Relaxed structures from a DFT study of Zn on C's site in Si2CN4 (Aea2)

They can include metastable forms and reference structures, such as a clean host or a free molecule. Learned potentials proposed many of the starting structures, and made any amorphous part.

A periodic cell (C11N48Si24Zn, atomic moments summing to 1.4 μB), relaxed in r2SCAN with forces of up to 0.30 eV/Å left:
84
Lattice="10.9346 0 0 5.4673 -6.963 -7.2743 5.4673 6.963 -7.2743" pbc="T T T"
C 16.39 0.015 -14.323
Zn 11.002 0.044 -13.891
N 19.375 -1.213 -11.999
N 13.457 1.243 -12.003
C 13.621 0.049 -11.936
C 19.173 -0.025 -11.933
N 13.751 -1.147 -11.839
N 19.003 1.166 -11.832
Si 13.161 -4.184 -9.698
Si 7.649 -4.069 -9.688
Si 10.44 -2.833 -9.734
Si 15.804 -2.728 -9.726
Si 11.417 2.838 -9.73
Si 16.982 2.77 -9.721
Si 14.205 4.103 -9.679
Si 8.7 4.211 -9.698
N 10.822 -1.198 -9.537
C 10.931 0.003 -9.548
C 16.388 0.02 -9.472
N 11.039 1.205 -9.52
N 15.87 -1.066 -9.443
N 16.905 1.107 -9.443
N 11.645 -3.794 -8.954
N 17.13 -3.502 -8.964
N 8.932 -3.171 -8.966
N 12.928 3.182 -8.968
N 15.664 3.549 -8.955
N 10.216 3.813 -8.958
N 14.354 -3.214 -8.939
N 7.5 3.252 -8.938
Si 11.468 -4.147 -7.276
Si 5.95 -3.835 -7.296
Si 8.781 -2.766 -7.299
Si 14.134 -2.793 -7.285
Si 7.724 2.81 -7.29
Si 13.07 2.783 -7.296
Si 15.905 3.856 -7.279
Si 10.387 4.172 -7.28
N 16.074 -5.297 -7.187
N 8.401 1.272 -7.154
N 13.463 -1.255 -7.136
N 8.457 -1.133 -7.077
C 13.437 -0.051 -7.128
C 8.411 0.068 -7.141
N 13.372 1.149 -7.068
N 5.752 5.315 -7.062
N 11.01 -5.747 -7.006
N 10.832 5.777 -7.026
N 12.999 -3.85 -6.529
N 7.495 -3.635 -6.545
N 10.274 -3.148 -6.522
N 15.688 -2.849 -6.515
N 6.171 2.853 -6.518
N 11.58 3.179 -6.524
N 14.358 3.644 -6.544
N 8.857 3.87 -6.531
Si 13.135 -4.178 -4.852
Si 7.638 -4.067 -4.889
Si 14.228 4.093 -4.893
Si 8.712 4.2 -4.854
Si 10.409 -2.804 -4.839
Si 4.879 -2.738 -4.811
Si 6.048 2.744 -4.811
Si 11.445 2.844 -4.841
N 10.813 -1.181 -4.555
C 10.922 0.023 -4.578
N 11.031 1.226 -4.538
C 5.472 0.001 -4.368
N 5.209 -1.169 -4.319
N 5.737 1.171 -4.316
N 11.609 -3.82 -4.119
N 6.117 -3.745 -4.134
N 3.378 -3.171 -4.091
N 8.872 -3.146 -4.102
N 7.546 3.186 -4.093
N 12.982 3.185 -4.107
N 4.804 3.739 -4.132
N 10.246 3.867 -4.126
N 2.911 -1.104 -2.205
C 2.644 0.07 -2.161
N 8.023 1.135 -2.206
C 8.276 -0.041 -2.147
N 2.361 1.243 -2.053
N 8.54 -1.217 -2.027

A periodic cell (C11N48Si24Zn, charge +2), relaxed in r2SCAN with forces of up to 0.26 eV/Å left:
84
Lattice="10.9346 0 0 5.4673 -6.963 -7.2743 5.4673 6.963 -7.2743" pbc="T T T"
C 16.416 -0.002 -14.326
N 13.797 -1.211 -11.863
N 19.021 1.206 -11.865
N 19.206 -1.195 -11.76
C 13.71 -0.01 -11.849
C 19.113 0.006 -11.841
N 13.619 1.191 -11.778
Si 7.713 -4.272 -9.718
Si 15.843 -2.76 -9.71
Si 16.984 2.774 -9.707
Si 14.171 4.266 -9.72
Si 13.117 -4.046 -9.632
Si 10.351 -2.776 -9.637
Si 11.544 2.762 -9.637
Si 8.785 4.048 -9.633
N 16.42 -1.204 -9.364
C 10.945 -0.007 -9.353
C 16.411 0.009 -9.393
N 16.401 1.222 -9.355
N 10.491 -1.125 -9.324
N 11.396 1.113 -9.322
N 17.04 -3.916 -8.966
N 15.786 3.934 -8.97
N 11.616 -3.667 -8.892
N 8.861 -3.308 -8.9
N 14.357 -3.07 -8.916
N 7.536 3.086 -8.916
N 13.037 3.287 -8.902
N 10.282 3.658 -8.893
N 16.5 5.174 -8.252
N 16.311 -5.15 -8.247
Si 11.477 -4.134 -7.241
Si 5.963 -4.002 -7.179
Si 8.712 -2.889 -7.233
Si 14.198 -2.732 -7.22
Si 7.694 2.739 -7.222
Si 13.183 2.888 -7.231
Si 15.927 4.02 -7.182
Si 10.421 4.129 -7.244
N 11.121 -5.77 -7.026
N 8.232 -1.292 -6.993
C 8.146 -0.088 -7.004
C 13.743 0.091 -6.991
N 8.039 1.113 -6.955
N 13.666 1.295 -6.975
N 10.774 5.766 -7.034
N 13.836 -1.111 -6.945
N 7.498 -3.879 -6.473
N 12.996 -3.736 -6.5
N 10.232 -3.198 -6.488
N 11.663 3.196 -6.485
N 8.902 3.733 -6.5
N 14.393 3.887 -6.474
N 15.718 -3.076 -6.42
N 6.175 3.093 -6.425
Si 7.69 -4.183 -4.783
Si 13.163 -4.136 -4.837
Si 10.416 -2.819 -4.829
Si 11.475 2.82 -4.826
Si 8.729 4.134 -4.838
Si 14.202 4.181 -4.781
Si 4.966 -2.789 -4.726
Si 5.995 2.793 -4.732
C 10.938 0.003 -4.595
N 10.84 -1.201 -4.539
N 11.034 1.206 -4.535
N 5.415 -1.203 -4.389
C 5.482 0.001 -4.431
N 5.548 1.205 -4.398
N 11.637 -3.802 -4.086
N 8.889 -3.148 -4.081
N 13.005 3.139 -4.082
N 10.257 3.81 -4.087
N 6.166 -3.846 -4.048
N 3.432 -3.18 -4.046
N 7.528 3.176 -4.046
N 4.793 3.842 -4.049
N 8.537 -1.041 -2.235
C 2.779 -0.116 -2.168
C 8.17 0.114 -2.166
N 2.355 1.023 -2.234
N 3.093 -1.261 -2.028
N 7.895 1.27 -2.025
Zn 10.963 0.014 -1.428

A periodic cell (C23N96Si48Zn, charge +2), relaxed in r2SCAN:
168
Lattice="0 -13.9259 0 0 0 -14.5487 10.9346 -6.963 -7.2743" pbc="T T T"
N 10.239 -16.992 -21.007
Si 7.679 -18.046 -19.41
Si 10.4 -16.71 -19.306
Si 8.729 -9.755 -19.35
C 8.221 -6.94 -19.182
N 8.122 -5.741 -19.233
N 8.34 -8.138 -19.092
N 10.815 -15.12 -18.973
C 10.933 -13.923 -19.015
N 7.518 -10.76 -18.652
N 8.873 -17.083 -18.622
N 10.26 -10.103 -18.636
Si 7.671 -11.153 -16.977
Si 4.927 -9.859 -16.957
Si 6.033 -4.247 -16.984
Si 8.713 -16.774 -16.936
Si 10.392 -9.77 -16.944
N 8.045 -12.777 -16.752
N 5.715 -5.891 -16.791
C 8.183 -13.973 -16.711
N 10.695 -8.142 -16.655
C 5.458 -7.064 -16.727
N 8.319 -15.167 -16.611
N 5.196 -8.237 -16.604
N 7.525 -17.791 -16.213
N 10.246 -17.118 -16.22
N 6.15 -10.822 -16.221
N 3.406 -10.304 -16.219
N 8.878 -10.179 -16.219
N 4.793 -3.334 -16.206
Si 10.399 -16.738 -14.552
Si 3.269 -9.88 -14.553
Si 7.681 -18.121 -14.531
Si 4.949 -16.833 -14.547
Si 6.002 -11.187 -14.543
Si 0.494 -10.952 -14.479
Si 8.714 -9.813 -14.547
Si 2.215 -4.238 -14.529
N 2.822 -8.267 -14.352
N 5.303 -15.199 -14.324
N 10.774 -15.118 -14.284
C 5.467 -14.005 -14.325
N 5.622 -12.809 -14.273
N 8.315 -8.201 -14.258
C 2.689 -7.069 -14.341
C 8.202 -7.001 -14.277
N 2.534 -5.874 -14.282
N 8.093 -5.801 -14.224
N 6.164 -17.774 -13.777
N 8.881 -17.107 -13.806
N 2.025 -10.821 -13.776
N 7.511 -10.801 -13.797
N 4.77 -10.218 -13.8
N 10.246 -10.139 -13.807
N 3.424 -3.262 -13.801
N 0.697 -3.878 -13.737
Si 8.718 -16.715 -12.15
Si 2.205 -11.13 -12.076
Si 7.663 -11.103 -12.116
Si 4.931 -9.776 -12.141
Si 10.415 -9.779 -12.148
Si 5.993 -4.143 -12.093
Si 3.26 -2.842 -12.136
N 2.821 -15.145 -11.96
N 5.291 -8.138 -11.959
Si 0.534 -4.17 -12.038
N 8.4 -15.086 -11.864
C 2.716 -13.947 -11.912
C 8.217 -13.896 -11.854
C 10.929 -6.959 -11.881
C 5.458 -6.947 -11.886
N 2.591 -12.749 -11.826
N 8.048 -12.705 -11.767
N 10.831 -8.162 -11.817
N 5.628 -5.758 -11.755
N 0.115 -5.762 -11.718
N 7.509 -17.659 -11.364
N 10.242 -17.079 -11.395
N 0.675 -10.781 -11.361
N 6.162 -10.705 -11.362
N 3.418 -10.129 -11.377
N 8.891 -10.106 -11.393
N 2.062 -3.802 -11.351
N 4.776 -3.143 -11.376
Si 8.687 -9.647 -9.766
Si 7.633 -17.941 -9.682
Si 10.365 -16.69 -9.747
Si 4.905 -16.645 -9.71
Si 0.544 -11.116 -9.669
Si 6.006 -11.03 -9.683
Si 3.264 -9.735 -9.702
Si 2.222 -4.115 -9.665
N 8.512 -7.99 -9.556
N 5.225 -15.001 -9.517
C 5.475 -13.826 -9.455
N 2.888 -8.112 -9.474
C 8.164 -6.827 -9.502
C 10.933 -13.916 -9.433
N 0.238 -12.744 -9.381
N 10.922 -12.703 -9.399
C 2.75 -6.916 -9.437
N 7.911 -5.665 -9.377
C -0.001 0.001 -9.411
N 5.729 -12.652 -9.335
N 2.613 -5.722 -9.342
N 10.296 -9.992 -8.999
N 6.145 -17.558 -8.932
N 8.885 -16.989 -8.944
N 2.058 -10.71 -8.943
N 7.53 -10.593 -8.944
N 4.785 -10.065 -8.946
N 0.691 -3.769 -8.947
N 3.412 -3.1 -8.94
N 10.846 -19.081 -8.266
Si 8.719 -16.642 -7.251
Si 2.22 -11.076 -7.271
Si 7.667 -11.005 -7.277
Si 4.933 -9.7 -7.268
Si 0.536 -4.147 -7.279
Si 5.99 -4.058 -7.273
Si 3.256 -2.769 -7.258
Si 10.439 -9.919 -7.208
C 8.242 -13.814 -7.056
N 8.115 -12.616 -7.066
N 2.848 -15.087 -6.952
N 8.39 -15.01 -6.996
C 2.734 -13.888 -7.002
N 2.614 -12.689 -6.98
N 5.31 -8.079 -6.994
C 0 -6.96 -7.04
C 5.47 -6.884 -7.049
N 0.16 -5.766 -7.006
N 5.64 -5.691 -7.049
N 7.515 -17.625 -6.526
N 0.689 -10.744 -6.531
N 6.165 -10.668 -6.525
N 3.424 -10.088 -6.521
N 8.909 -10.058 -6.502
N 2.055 -3.78 -6.533
N 4.773 -3.119 -6.504
Si 0.518 -11.103 -4.871
Si 6.004 -11.111 -4.867
Si 2.218 -4.17 -4.875
Si 4.947 -16.746 -4.821
Si 3.271 -9.783 -4.84
N 5.638 -12.747 -4.684
C 5.48 -13.941 -4.616
C 2.712 -6.991 -4.577
N 2.533 -5.8 -4.584
N 5.32 -15.131 -4.49
N 0.091 -12.718 -4.545
N 2.877 -8.182 -4.494
N 6.161 -17.749 -4.101
N 2.045 -10.784 -4.117
N 4.774 -10.179 -4.089
N 0.695 -3.797 -4.122
N 3.43 -3.226 -4.091
Si 2.24 -11.241 -2.488
Si 0.569 -4.181 -2.473
Si 3.308 -2.943 -2.41
N 2.373 -12.906 -2.272
C 2.766 -14.058 -2.228
N 3.051 -15.212 -2.109
N 0.01 -8.167 -2.125
N 0.636 -10.878 -1.721
N 2.049 -3.882 -1.671
Zn 0.017 -13.913 -1.44
N 0.075 -1.785 -0.995

A periodic cell (C11N48Si24Zn, charge -1, atomic moments summing to 0.7 μB), relaxed in r2SCAN with forces of up to 0.25 eV/Å left:
84
Lattice="10.9346 0 0 5.4673 -6.963 -7.2743 5.4673 6.963 -7.2743" pbc="T T T"
C 16.395 -0.039 -14.344
Zn 11.432 0.168 -13.782
N 19.237 -1.287 -11.884
C 19.094 -0.091 -11.892
N 13.851 -1.135 -11.815
N 18.953 1.108 -11.836
C 13.761 0.077 -11.74
N 13.66 1.271 -11.614
Si 10.42 -2.844 -9.77
Si 11.398 2.805 -9.758
Si 14.122 4.057 -9.76
Si 13.117 -4.196 -9.735
Si 7.684 -4.118 -9.679
Si 15.845 -2.861 -9.693
N 10.956 -1.238 -9.723
Si 16.88 2.779 -9.7
Si 8.677 4.146 -9.72
C 10.959 -0.032 -9.64
N 10.97 1.171 -9.527
N 16.168 -1.227 -9.401
C 16.383 -0.04 -9.418
N 16.611 1.142 -9.364
N 11.603 -3.832 -8.974
N 14.335 -3.257 -8.962
N 8.897 -3.081 -8.982
N 12.898 3.112 -8.968
N 7.451 3.21 -8.958
N 15.627 3.702 -8.963
N 10.18 3.757 -8.957
N 17.098 -3.776 -8.927
N 9.107 -0.842 -7.379
Si 11.43 -4.186 -7.294
Si 14.144 -2.901 -7.29
Si 8.872 -2.529 -7.328
Si 13.019 2.712 -7.308
Si 7.638 2.882 -7.283
Si 15.76 4.04 -7.277
Si 10.366 4.126 -7.287
Si 6.192 -3.8 -7.196
C 8.575 0.222 -7.18
N 13.604 -1.315 -7.063
C 13.488 -0.117 -7.092
N 13.353 1.079 -7.062
N 10.885 5.719 -7.05
N 10.979 -5.798 -7.032
N 8.085 1.297 -6.939
N 5.185 5.565 -6.711
N 6.102 3.111 -6.557
N 12.968 -3.925 -6.542
N 10.272 -3.178 -6.538
N 15.659 -3.127 -6.541
N 7.507 -2.953 -6.466
N 11.522 3.088 -6.525
N 14.254 3.622 -6.548
N 8.827 3.896 -6.534
N 6.656 -5.184 -6.371
Si 7.533 -4.189 -5.077
Si 4.853 -2.813 -4.851
Si 5.998 2.778 -4.876
Si 14.159 4.048 -4.887
Si 13.085 -4.234 -4.85
Si 10.341 -2.885 -4.839
Si 11.412 2.756 -4.834
Si 8.709 4.207 -4.838
N 5.057 -1.158 -4.577
C 10.905 -0.064 -4.571
C 5.42 -0.013 -4.611
N 5.776 1.138 -4.582
N 10.801 -1.265 -4.544
N 11.013 1.141 -4.53
N 11.564 -3.882 -4.112
N 6.112 -3.704 -4.108
N 3.342 -3.226 -4.112
N 8.821 -3.215 -4.147
N 12.935 3.121 -4.098
N 7.487 3.215 -4.118
N 4.724 3.653 -4.13
N 10.219 3.767 -4.101
N 8.27 -1.268 -2.165
N 2.868 -1.175 -2.191
C 8.141 -0.072 -2.239
C 2.769 0.029 -2.201
N 8.012 1.131 -2.249
N 2.677 1.231 -2.147

A periodic cell (C23N96Si48Zn, charge -1, atomic moments summing to 0.7 μB), relaxed in r2SCAN:
168
Lattice="0 -13.9259 0 0 0 -14.5487 10.9346 -6.963 -7.2743" pbc="T T T"
N 10.725 -8.282 -21.322
N 10.214 -17.03 -21.076
Si 7.649 -18.118 -19.387
Si 10.35 -16.697 -19.386
Si 8.728 -9.825 -19.434
N 8.323 -8.205 -19.176
C 8.169 -7.012 -19.168
N 10.542 -15.04 -19.1
C 10.882 -13.887 -19.146
N 8.014 -5.817 -19.102
N 7.506 -10.78 -18.669
N 10.23 -10.179 -18.658
N 8.844 -17.131 -18.641
Si 8.701 -16.763 -16.968
Si 7.68 -11.119 -16.99
Si 4.992 -9.758 -17.04
Si 10.408 -9.782 -16.997
N 5.551 -8.161 -16.956
Si 5.964 -4.152 -16.962
C 10.925 -20.877 -16.804
N 10.795 -8.153 -16.768
C 5.545 -6.963 -16.825
N 8.299 -15.14 -16.7
C 8.188 -13.94 -16.738
N 8.075 -12.739 -16.713
N 5.559 -5.766 -16.653
N 3.467 -9.984 -16.257
N 7.484 -17.73 -16.217
N 10.218 -17.113 -16.221
N 6.161 -10.758 -16.25
N 8.892 -10.135 -16.243
N 4.767 -3.144 -16.228
N 3.695 -7.746 -14.651
Si 4.94 -16.699 -14.551
Si 6.003 -11.081 -14.567
Si 8.746 -9.788 -14.566
Si 3.427 -9.43 -14.599
Si 7.641 -18.08 -14.542
Si 10.383 -16.761 -14.55
Si 0.766 -10.693 -14.464
C 3.138 -6.694 -14.456
Si 2.213 -4.035 -14.55
N 5.414 -15.101 -14.305
N 10.76 -15.133 -14.271
C 5.51 -13.899 -14.321
C 10.926 -13.94 -14.319
N 5.624 -12.702 -14.278
N 8.388 -8.16 -14.289
C 8.194 -6.971 -14.309
N 8.007 -5.78 -14.267
N 2.62 -5.631 -14.221
N 6.122 -17.716 -13.802
N 8.867 -17.115 -13.795
Zn 0.598 -13.704 -13.798
N 7.534 -10.759 -13.827
N 4.824 -10.096 -13.822
N 10.258 -10.146 -13.809
N 0.683 -3.785 -13.812
N 3.407 -3.036 -13.803
N 1.28 -12.082 -13.657
N 2.057 -9.823 -13.722
Si 2.099 -11.105 -12.336
Si 7.665 -11.12 -12.15
Si 8.716 -16.765 -12.117
Si 4.912 -9.797 -12.128
Si 10.399 -9.789 -12.13
Si 5.966 -4.154 -12.126
Si 0.555 -4.128 -12.132
Si 3.266 -2.712 -12.111
C 8.2 -13.943 -11.895
N 8.063 -12.746 -11.89
N 10.774 -8.162 -11.859
C 5.46 -6.975 -11.873
N 0.269 -5.762 -11.853
N 5.577 -5.771 -11.856
N 8.342 -15.14 -11.839
N 2.902 -15.022 -11.836
N 5.35 -8.174 -11.827
C 2.819 -13.81 -11.713
N 2.704 -12.623 -11.556
N 7.495 -17.738 -11.383
N 10.234 -17.123 -11.367
N 6.148 -10.779 -11.407
N 0.678 -10.621 -11.369
N 3.405 -10.155 -11.427
N 8.88 -10.15 -11.394
N 2.052 -3.71 -11.383
N 4.777 -3.149 -11.377
Si 3.235 -9.816 -9.771
Si 7.66 -18.107 -9.71
Si 4.937 -16.759 -9.694
Si 10.39 -16.751 -9.691
Si 0.522 -11.077 -9.743
Si 5.97 -11.129 -9.737
Si 8.714 -9.821 -9.712
Si 2.208 -4.147 -9.724
C 5.465 -13.95 -9.456
N 5.623 -12.758 -9.454
N 0.115 -12.715 -9.508
N 2.881 -8.172 -9.47
C 2.729 -6.977 -9.518
C 8.189 -7.004 -9.467
N 2.582 -5.777 -9.501
N 8.024 -5.81 -9.456
N 5.314 -15.145 -9.391
N 10.687 -15.104 -9.435
N 8.356 -8.196 -9.413
N 6.148 -17.747 -8.954
N 8.881 -17.154 -8.956
N 7.486 -10.783 -8.981
N 2.018 -10.743 -8.956
N 4.75 -10.17 -8.984
N 10.215 -10.194 -8.958
N 0.693 -3.788 -8.964
N 3.423 -3.195 -8.95
Si 8.702 -16.788 -7.283
Si 7.621 -11.169 -7.312
Si 2.175 -11.115 -7.296
Si 4.908 -9.819 -7.312
Si 10.354 -9.821 -7.274
Si 0.534 -4.155 -7.291
Si 5.988 -4.187 -7.279
Si 3.266 -2.831 -7.279
N 8.182 -15.193 -7.076
C 8.088 -13.994 -7.094
C 2.724 -13.937 -7.052
N 7.973 -12.795 -7.057
C 5.443 -7.002 -7.06
N 2.901 -15.13 -7.011
N 2.55 -12.745 -7.027
N 5.302 -8.198 -7.039
N 0.159 -5.782 -7.028
N 5.585 -5.805 -7.02
N 6.116 -10.797 -6.558
N 7.507 -17.786 -6.523
N 0.667 -10.763 -6.52
N 3.396 -10.154 -6.547
N 8.843 -10.239 -6.549
N 2.045 -3.796 -6.532
N 4.779 -3.205 -6.53
Si 4.933 -16.769 -4.856
Si 5.995 -11.142 -4.879
Si 3.267 -9.782 -4.876
Si 2.201 -4.14 -4.852
Si 0.537 -11.106 -4.837
N 5.343 -15.156 -4.593
C 5.487 -13.96 -4.626
C 0.018 -13.933 -4.601
N 5.636 -12.766 -4.595
N 0.202 -12.742 -4.555
N 2.944 -8.141 -4.62
C 2.77 -6.95 -4.628
N 2.605 -5.755 -4.576
N 6.125 -17.758 -4.099
N 2.04 -10.703 -4.091
N 4.775 -10.182 -4.142
N 0.682 -3.796 -4.106
N 3.406 -3.148 -4.109
Si 2.249 -11.007 -2.399
Si 0.54 -4.138 -2.423
Si 3.262 -2.749 -2.439
N 2.933 -15.033 -2.196
C 2.806 -13.831 -2.212
N 2.687 -12.632 -2.172
C 0.007 -6.962 -2.183
N 0.263 -5.784 -2.151
N 2.038 -3.697 -1.681
N 0.726 -10.674 -1.648

A periodic cell (C11N48Si24Zn, charge -1, atomic moments summing to 0.7 μB), relaxed in r2SCAN with forces of up to 0.13 eV/Å left:
84
Lattice="10.9346 0 0 5.4673 -6.963 -7.2743 5.4673 6.963 -7.2743" pbc="T T T"
C 16.385 0.004 -14.323
Zn 10.931 -0.009 -14.005
N 19.443 -1.16 -11.918
C 13.67 0.004 -11.88
C 19.133 0.006 -11.892
N 13.424 1.185 -11.874
N 13.918 -1.173 -11.821
N 18.825 1.168 -11.806
Si 7.652 -4.129 -9.698
Si 13.164 -4.133 -9.688
Si 10.417 -2.837 -9.71
Si 15.869 -2.812 -9.714
Si 11.443 2.833 -9.708
Si 16.923 2.819 -9.718
Si 8.696 4.135 -9.691
Si 14.206 4.139 -9.69
N 10.765 -1.196 -9.476
N 16.24 -1.187 -9.5
C 10.929 -0.001 -9.496
C 16.397 0.004 -9.527
N 11.092 1.194 -9.459
N 16.553 1.194 -9.501
N 8.907 -3.204 -8.952
N 12.953 3.204 -8.955
N 11.643 -3.778 -8.94
N 17.101 -3.717 -8.944
N 14.36 -3.14 -8.944
N 7.497 3.145 -8.947
N 15.693 3.718 -8.944
N 10.217 3.779 -8.944
Si 11.483 -4.14 -7.268
Si 8.717 -2.855 -7.277
Si 14.185 -2.746 -7.269
Si 7.677 2.738 -7.275
Si 13.137 2.855 -7.28
Si 10.37 4.143 -7.271
Si 5.876 -4.023 -7.249
Si 15.986 4.006 -7.248
N 13.561 -1.176 -7.103
C 8.304 -0.035 -7.095
C 13.547 0.028 -7.085
N 8.31 1.17 -7.133
N 11.105 -5.768 -7.017
N 8.323 -1.237 -7.004
N 13.503 1.23 -7.013
N 10.729 5.777 -7.022
N 15.866 -5.337 -6.943
N 6 5.319 -6.94
N 7.474 -3.791 -6.54
N 12.998 -3.775 -6.522
N 10.239 -3.194 -6.527
N 15.744 -2.794 -6.524
N 6.118 2.776 -6.523
N 11.62 3.21 -6.527
N 8.859 3.767 -6.522
N 14.389 3.775 -6.542
Si 7.624 -4.139 -4.867
Si 13.121 -4.15 -4.854
Si 10.372 -2.811 -4.855
Si 11.484 2.837 -4.854
Si 14.247 4.146 -4.875
Si 8.727 4.15 -4.856
Si 4.905 -2.748 -4.816
Si 6.022 2.732 -4.814
N 10.684 -1.166 -4.622
C 10.932 0.014 -4.638
N 11.179 1.193 -4.602
N 5.232 -1.185 -4.274
C 5.466 -0.007 -4.322
N 5.701 1.171 -4.261
N 6.124 -3.76 -4.108
N 11.613 -3.743 -4.108
N 3.402 -3.204 -4.092
N 8.861 -3.188 -4.103
N 7.523 3.195 -4.091
N 12.992 3.227 -4.103
N 4.802 3.745 -4.108
N 10.24 3.764 -4.109
N 2.842 -1.2 -2.189
C 2.674 -0.007 -2.209
C 8.255 0.012 -2.187
N 2.509 1.189 -2.185
N 8.09 1.204 -2.192
N 8.417 -1.184 -2.136

A periodic cell (C11N48Si24Zn, charge -3, atomic moments summing to 0.5 μB), relaxed in r2SCAN with forces of up to 0.30 eV/Å left:
84
Lattice="10.9346 0 0 5.4673 -6.963 -7.2743 5.4673 6.963 -7.2743" pbc="T T T"
C 16.394 -0.062 -14.3
Zn 11.466 0.163 -13.952
C 19.099 -0.073 -11.879
N 19.174 -1.274 -11.827
N 13.891 -1.177 -11.805
N 19.01 1.134 -11.84
C 13.664 0.01 -11.644
N 13.449 1.176 -11.438
Si 14.114 3.999 -9.767
Si 13.09 -4.24 -9.726
Si 15.837 -2.884 -9.673
Si 10.407 -2.839 -9.743
Si 11.375 2.801 -9.727
Si 16.877 2.794 -9.675
Si 8.66 4.256 -9.684
Si 7.705 -4.188 -9.644
N 10.997 -1.246 -9.637
C 10.959 -0.038 -9.583
N 10.932 1.165 -9.486
N 16.067 -1.219 -9.402
C 16.356 -0.045 -9.428
N 16.651 1.124 -9.392
N 11.581 -3.858 -8.958
N 14.321 -3.307 -8.951
N 8.884 -3.044 -8.967
N 7.446 3.231 -8.954
N 15.605 3.69 -8.961
N 17.102 -3.756 -8.905
N 12.886 3.093 -8.942
N 10.172 3.752 -8.934
Si 11.412 -4.204 -7.277
Si 14.147 -2.931 -7.281
Si 8.84 -2.509 -7.308
N 9.118 -0.813 -7.324
Si 13.048 2.721 -7.274
Si 7.591 2.915 -7.276
Si 10.357 4.107 -7.268
Si 15.758 4.255 -7.28
Si 6.229 -3.793 -7.175
C 8.529 0.234 -7.169
N 13.642 -1.325 -7.09
C 13.509 -0.127 -7.095
N 13.357 1.067 -7.055
N 11 -5.821 -6.987
N 7.967 1.283 -6.974
N 10.884 5.696 -6.987
N 15.809 5.834 -7.008
N 12.945 -3.91 -6.524
N 10.249 -3.188 -6.536
N 15.652 -3.184 -6.524
N 11.526 3.069 -6.512
N 6.082 3.213 -6.546
N 14.271 3.628 -6.518
N 8.837 3.835 -6.5
N 6.747 -5.179 -6.367
N 7.473 -2.874 -6.426
Si 7.491 -4.249 -5.05
Si 5.958 2.819 -4.896
Si 14.131 4.066 -4.873
Si 13.102 -4.212 -4.827
Si 10.324 -2.931 -4.833
Si 4.846 -2.819 -4.841
Si 11.427 2.731 -4.82
Si 8.706 4.163 -4.818
C 5.387 0.006 -4.652
N 5.122 -1.166 -4.636
C 10.874 -0.097 -4.563
N 11.011 1.105 -4.558
N 5.67 1.178 -4.632
N 10.711 -1.292 -4.524
N 11.568 -3.892 -4.101
N 6.084 -3.72 -4.082
N 8.824 -3.346 -4.147
N 3.332 -3.179 -4.094
N 12.929 3.114 -4.075
N 7.466 3.182 -4.106
N 4.714 3.714 -4.115
N 10.213 3.715 -4.075
C 2.783 0.051 -2.529
N 8.195 -1.318 -2.34
C 8.092 -0.121 -2.302
N 7.963 1.084 -2.238
N 2.938 -1.121 -2.025
N 2.668 1.221 -2.013

A periodic cell (C11N48Si24Zn, charge -3, atomic moments summing to 0.6 μB), relaxed in r2SCAN with forces of up to 0.31 eV/Å left:
84
Lattice="10.9346 0 0 5.4673 -6.963 -7.2743 5.4673 6.963 -7.2743" pbc="T T T"
C 16.387 0.062 -14.317
Zn 20.954 0.006 -13.609
N 13.792 -1.127 -11.851
C 13.672 0.075 -11.876
C 19.355 0.052 -11.938
N 13.566 1.274 -11.811
N 18.853 1.198 -11.614
N 19.267 -1.136 -11.47
Si 7.729 -3.998 -9.76
Si 11.432 2.848 -9.752
Si 13.178 -4.144 -9.692
Si 10.457 -2.771 -9.721
Si 15.929 -2.778 -9.669
N 10.87 1.253 -9.663
Si 16.956 2.879 -9.687
Si 14.174 4.103 -9.659
Si 8.75 4.245 -9.722
C 10.889 0.049 -9.58
N 10.92 -1.152 -9.442
N 16.143 -1.117 -9.381
C 16.408 0.059 -9.41
N 16.638 1.243 -9.361
N 12.958 3.065 -8.968
N 10.265 3.858 -8.958
N 11.674 -3.745 -8.933
N 17.17 -3.705 -8.95
N 14.411 -3.214 -8.942
N 8.959 -3.094 -8.934
N 7.527 3.305 -8.947
N 15.692 3.771 -8.915
N 12.665 0.812 -7.365
Si 6.038 -4.267 -7.261
Si 11.49 -4.096 -7.254
Si 14.248 -2.89 -7.256
Si 8.781 -2.734 -7.27
Si 13.025 2.494 -7.304
Si 7.704 2.925 -7.283
Si 10.444 4.195 -7.278
C 13.254 -0.23 -7.184
Si 15.608 3.767 -7.168
C 8.311 0.109 -7.084
N 8.197 1.309 -7.093
N 5.798 -5.822 -6.961
N 10.967 -5.696 -7.024
N 13.807 -1.278 -6.961
N 8.439 -1.088 -7.011
N 10.848 5.821 -7.016
N 13.022 -3.858 -6.507
N 7.572 -3.678 -6.532
N 10.314 -3.065 -6.507
N 15.772 -3.127 -6.547
N 14.416 2.771 -6.457
N 6.207 3.19 -6.516
N 11.623 3.204 -6.534
N 8.915 3.896 -6.52
N 15.042 5.151 -6.435
Si 14.342 4.354 -5.027
Si 7.688 -4.074 -4.882
Si 4.942 -2.775 -4.89
Si 13.167 -4.203 -4.796
Si 10.424 -2.727 -4.816
Si 6.055 2.855 -4.837
Si 11.55 2.945 -4.831
Si 8.77 4.224 -4.833
N 5.257 -1.136 -4.603
C 5.533 0.035 -4.614
C 10.951 0.112 -4.569
N 5.831 1.2 -4.554
N 10.756 -1.083 -4.543
N 11.136 1.303 -4.538
N 6.189 -3.679 -4.116
N 11.642 -3.69 -4.08
N 3.438 -3.126 -4.109
N 8.907 -3.126 -4.084
N 7.585 3.212 -4.09
N 13.045 3.336 -4.142
N 4.839 3.779 -4.083
N 10.292 3.894 -4.095
C 2.817 0.122 -2.261
N 2.708 1.318 -2.3
N 8.229 -1.237 -2.175
N 2.955 -1.081 -2.189
C 8.136 -0.035 -2.195
N 8.012 1.167 -2.173
